DFT results

crystal & symmetry & method & remark & result & experimental value \\
\hline
As$_{2}$Fe$_{4}$Nb & P4$_{2}$/mnm, no. 136 & r2SCAN meta-GGA & - & largest atom-resolved magnetic moment 2.53 Bohr magnetons; J$_{s}$ 1.20 T; absolute spin polarisation at the Fermi level 40 %; ferromagnetic stabilization energy relative to the lowest competing magnetic order 32.2 meV per magnetic atom & - \\
NiO$_{4}$S & Cmcm, no. 63 & r2SCAN meta-GGA & - & largest atom-resolved magnetic moment 1.68 Bohr magnetons; J$_{s}$ 0.00 T; ferromagnetic stabilization energy relative to the lowest competing magnetic order -16 meV per magnetic atom & ordered moment = 2.1 μB (CrVO4 type, for Ni, neutron diffraction) \\
MnCoB2 & P21/m & r2SCAN meta-GGA & - & largest atom-resolved magnetic moment 2.15 Bohr magnetons; J$_{s}$ 0.00 T; absolute spin polarisation at the Fermi level 0.0 %; ferromagnetic stabilization energy relative to the lowest competing magnetic order -10 meV per magnetic atom & Co0.5Mn0.5B (alloy, Pnma): saturation moment per atom = 0.4245 μB (VSM) \\
Fe$_{8}$Ir$_{5}$Ru$_{3}$ & Pm-3m, no. 221 & r2SCAN meta-GGA & - & largest atom-resolved magnetic moment 3.33 Bohr magnetons; J$_{s}$ 0.00 T; absolute spin polarisation at the Fermi level 0.0 %; ferromagnetic stabilization energy relative to the lowest competing magnetic order -55 meV per magnetic atom & - \\
Sn2VWO6 & P1 & r²SCAN+rVV10 & - & largest atom-resolved magnetic moment 0.71 Bohr magnetons; J$_{s}$ 0.00 T; ferromagnetic stabilization energy relative to the lowest competing magnetic order -18 meV per magnetic atom & - \\
LiO$_{2}$Ti & Fddd, no. 70 & r²SCAN+U & - & largest atom-resolved magnetic moment 0.65 Bohr magnetons; J$_{s}$ 0.00 T; ferromagnetic stabilization energy relative to the lowest competing magnetic order -33 meV per magnetic atom & - \\
Cl$_{3}$CsCu & R-3, no. 148 & r²SCAN+rVV10 & - & largest atom-resolved magnetic moment 0.57 Bohr magnetons; J$_{s}$ 0.00 T; ferromagnetic stabilization energy relative to the lowest competing magnetic order -3 meV per magnetic atom & Cl3CsCu (phase not stated): ordered moment = 0.58 μB (for Cu, 4.2 K, neutron diffraction) \\
wolframite-type MnReO4 & P2/c & r2SCAN meta-GGA & the magnetic order is undecided & largest atom-resolved magnetic moment 3.99 Bohr magnetons; J$_{s}$ 0.70 T; absolute spin polarisation at the Fermi level 100 %; ferromagnetic stabilization energy relative to the lowest competing magnetic order -5 meV per magnetic atom & - \\
Cl$_{6}$ReTl & F-43m, no. 216 & r2SCAN meta-GGA & - & largest atom-resolved magnetic moment 1.24 Bohr magnetons; J$_{s}$ 0.10 T; absolute spin polarisation at the Fermi level 100 %; ferromagnetic stabilization energy relative to the lowest competing magnetic order 41 meV per magnetic atom & - \\
MnPO4·6H2O & P1 & r²SCAN+U+rVV10 & the magnetic order is undecided & largest atom-resolved magnetic moment 3.41 Bohr magnetons; J$_{s}$ 0.25 T; ferromagnetic stabilization energy relative to the lowest competing magnetic order 0.0 meV per magnetic atom & - \\
Ce1 Co2 P2 & P4/nmm, tetragonal & r2SCAN meta-GGA & the magnetic order is undecided & largest atom-resolved magnetic moment 0.98 Bohr magnetons; J$_{s}$ 0.00 T; absolute spin polarisation at the Fermi level 0.0 %; ferromagnetic stabilization energy relative to the lowest competing magnetic order -2 meV per magnetic atom & - \\
CrMn & Pm-3m, no. 221 & r2SCAN meta-GGA & - & largest atom-resolved magnetic moment 3.72 Bohr magnetons; J$_{s}$ 0.30 T; absolute spin polarisation at the Fermi level 2 % & - \\
Mn$_{7}$O$_{12}$ & C2/m, no. 12 & r²SCAN+U & - & largest atom-resolved magnetic moment 4.16 Bohr magnetons; J$_{s}$ 0.00 T; ferromagnetic stabilization energy relative to the lowest competing magnetic order -10 meV per magnetic atom & - \\
Na3Mn2NiP3 & Pmmn & r2SCAN meta-GGA & - & largest atom-resolved magnetic moment 3.31 Bohr magnetons; J$_{s}$ 0.00 T; absolute spin polarisation at the Fermi level 0.0 %; ferromagnetic stabilization energy relative to the lowest competing magnetic order -234 meV per magnetic atom & - \\
C$_{2}$CrO$_{6}$Rb & R-3, no. 148 & r2SCAN meta-GGA & the magnetic order is undecided & largest atom-resolved magnetic moment 2.44 Bohr magnetons; J$_{s}$ 0.27 T; ferromagnetic stabilization energy relative to the lowest competing magnetic order 0.0 meV per magnetic atom & - \\
Li3Ni4FeO8 & P-1 & r²SCAN+U & the magnetic order is undecided & largest atom-resolved magnetic moment 3.97 Bohr magnetons; J$_{s}$ 0.41 T; ferromagnetic stabilization energy relative to the lowest competing magnetic order -54 meV per magnetic atom & - \\
EuFe4P12 & Im-3 & r2SCAN meta-GGA & - & largest atom-resolved magnetic moment 6.61 Bohr magnetons; J$_{s}$ 0.26 T; absolute spin polarisation at the Fermi level 84 % & - \\
IrTi$_{2}$V & Fm-3m, no. 225 & DFT (PBE) & - & largest atom-resolved magnetic moment 1.40 Bohr magnetons; J$_{s}$ 0.33 T; absolute spin polarisation at the Fermi level 62 %; ferromagnetic stabilization energy relative to the lowest competing magnetic order 23 meV per magnetic atom & - \\
F$_{6}$Mn$_{5}$ & R-3m, no. 166 & r²SCAN+U & - & largest atom-resolved magnetic moment 4.27 Bohr magnetons; J$_{s}$ 0.25 T; absolute spin polarisation at the Fermi level 100 %; ferromagnetic stabilization energy relative to the lowest competing magnetic order -138 meV per magnetic atom & - \\
AuF$_{8}$Pb & C2/m, no. 12 & DFT (PBE) & - & largest atom-resolved magnetic moment 0.37 Bohr magnetons; J$_{s}$ 0.00 T; ferromagnetic stabilization energy relative to the lowest competing magnetic order -22 meV per magnetic atom & - \\
CrCuLaO$_{5}$Sr & C2/m, no. 12 & r2SCAN meta-GGA & - & largest atom-resolved magnetic moment 2.26 Bohr magnetons; J$_{s}$ 0.00 T; ferromagnetic stabilization energy relative to the lowest competing magnetic order -83 meV per magnetic atom & - \\
inverse trirutile Cr$_{2}$O$_{6}$W & P4$_{2}$/mnm, no. 136 & DFT (PBE) & - & largest atom-resolved magnetic moment 2.25 Bohr magnetons; J$_{s}$ 0.00 T; ferromagnetic stabilization energy relative to the lowest competing magnetic order -46 meV per magnetic atom & ordered moment = 2.1 μB (tetragonal, for Cr, neutron diffraction) \\
AlLi$_{2}$NiO$_{4}$ & P2/m, no. 10 & r²SCAN+U & - & largest atom-resolved magnetic moment 0.96 Bohr magnetons; J$_{s}$ 0.18 T; ferromagnetic stabilization energy relative to the lowest competing magnetic order 2 meV per magnetic atom & - \\
F$_{5}$KMo & P4/mmm, no. 123 & DFT (PBE) & - & largest atom-resolved magnetic moment 1.00 Bohr magnetons; J$_{s}$ 0.00 T; ferromagnetic stabilization energy relative to the lowest competing magnetic order -82 meV per magnetic atom & - \\